compound & space group & system & functional & remark & result & lab value \\
\hline
ScZr2NbN4 & P63/mmc & interstitial H & r2SCAN meta-GGA & - & Eb of one added H atom -1.39 eV; relaxation volume Ω_rel of an interstitial hydrogen atom 2.6 Å3; change in total cell magnetisation on addition of one hydrogen atom 0.00 μB & - \\
Hf4N8Sc3 & C2/m, No. 12 & (2 0 -1)-oriented surface & r2SCAN meta-GGA & - & surface formation energy 1.43 J/m^2 & - \\
S9Sc8Se3Tl & Pm, No. 6 & - & r2SCAN meta-GGA & - & calculated density 3.75 g/cm3; energy relative to the most stable decomposition products 18 meV/atom; crystal binding energy relative to isolated atoms 5.29 eV/atom; electronic density of states at the Fermi level N(EF) 0.19 per eV per atom & - \\
NaNi2Al2Ge2SbO12 & C2 & - & r2SCAN+U & - & site magnetic moment (max.) 1.69 μB; Js 0.00 T; min(E_non-FM) − EFM -1 meV per magnetic atom & - \\
TiCuAuIn & I-4m2 & - & HSE06 hybrid DFT & - & calculated density 10.40 g/cm3 & - \\
Cu3Sn & Pm-3m, No. 221 & - & r2SCAN meta-GGA & - & E_form 0.07 eV/atom & Cu3Sn (ε): formation enthalpy -33 kJ/mol (298 K) \\
Na2SnSe2 & P2/c & - & r2SCAN meta-GGA & - & magnetization M 0.00 μ_B/atom & - \\
B2CsIr2 & P4/mmm, No. 123 & - & r2SCAN+rVV10 & - & rigidity modulus 50 GPa; E 125 GPa & - \\
B4Ni3 & Immm, No. 71 & (1 5 0)-oriented surface, spin-unpolarized & DFT (PBEsol) & - & surface formation energy 1.49 J/m^2 & - \\
Ba3Sb3Sc & Cmce, No. 64 & - & r2SCAN+rVV10 & - & E_form -1.26 eV/atom & - \\
Ge2KNaO3 & R32, No. 155 & - & r2SCAN meta-GGA & - & computed band gap 2.06 eV & - \\
ThCr2Si2-type Co2Si2Sm & - & - & r2SCAN meta-GGA & - & average energy of a set of vacancies 2.36 eV & - \\
CaI12PtTb6 & R-3, No. 148 & - & r2SCAN+rVV10 & - & E_form -1.59 eV/atom & - \\
Ru4SiSnTi2 & I41/amd, No. 141 & - & r2SCAN+rVV10 & - & magnetization M 0.00 μ_B/atom & - \\
C6CsN6RuSc & F-43m, No. 216 & - & r2SCAN meta-GGA & - & V/N 20.4 Å^3/atom & - \\
Cs7SbTe2 & P21/m & - & DD-RSH-CAM & - & computed DD-RSH-CAM band gap 1.69 eV & - \\
Cu4Pd2Pt & R-3m, No. 166 & - & r2SCAN meta-GGA & - & V/N 13.2 Å^3/atom & - \\
B8Ga23GdN32 & P1, No. 1 & - & r2SCAN meta-GGA & - & E_form -0.65 eV/atom & - \\
Ga2N4SnZn & I-42m, No. 121 & - & r2SCAN meta-GGA & - & E_form -0.35 eV/atom & - \\
Hf2Ti & P-6m2 & - & r2SCAN meta-GGA & - & V/N 20.5 Å^3/atom & - \\
vacancy-ordered double perovskite Cl6Cs2Hf & - & - & HSE06+D3 & - & computed minimum direct band gap 5.55 eV; computed fundamental gap including spin–orbit effects 5.46 eV; calculated density 4.02 g/cm3; energy relative to the most stable decomposition products -71 meV/atom & optical gap 5.6 eV (powder, photoluminescence excitation maximum of the intrinsic 375 nm emission), density 3.9 g/cm³ (single crystal) \\
B2Co3Li & P6/mmm, No. 191 & (10-10)-oriented surface & r2SCAN meta-GGA & - & surface formation energy 2.14 J/m^2 & - \\
BaCaSi2N4 & P21/c & - & r2SCAN+rVV10 & - & V/N 13.8 Å^3/atom & - \\
O3P2 & P21, No. 4 & - & DD-RSH-CAM & - & computed DD-RSH-CAM minimum direct gap minus fundamental gap 0.01 eV & - \\
LiRh2O4 & P2/m & - & r2SCAN meta-GGA & - & E_form -1.16 eV/atom & - \\
BaCaCo2Si2 & Pmma, No. 51 & - & r2SCAN meta-GGA & - & V/N 22.9 Å^3/atom & - \\
Ca5N6Si2 & C2/m, No. 12 & (1 0 -1)-oriented surface & r2SCAN meta-GGA & perhaps lowered by a distortion & surface formation energy 1.12 J/m^2 & - \\
Lu5N6Ta & C2/m, No. 12 & - & r2SCAN meta-GGA & - & γ (most stable face and termination) 1.37 J/m^2; electron work function for the energetically most favorable surface orientation and termination 1.80 eV & - \\
ZrMnNi4 & F-43m & (111) surface & RPBE & - & RPBE adsorption energy of N -0.73 eV & - \\
B33 HfNi & Cmcm, No. 63 & - & r2SCAN meta-GGA & - & root mean square Fermi velocity 4.06 10⁵ m/s; ħω_p,a 4.23 eV; plasma frequency along the b axis 3.70 eV; ωp,c 3.56 eV & - \\
N-phase NaNbO3 & - & - & DFT (PBEsol) & - & V/N 11.9 Å^3/atom & volume 11.93 Å³/atom (84 K, diffraction) \\
BaCu3FGd12O23 & P1, No. 1 & - & HSE06 hybrid DFT & the magnetic order is undecided & magnetization M 0.00 μ_B/atom & - \\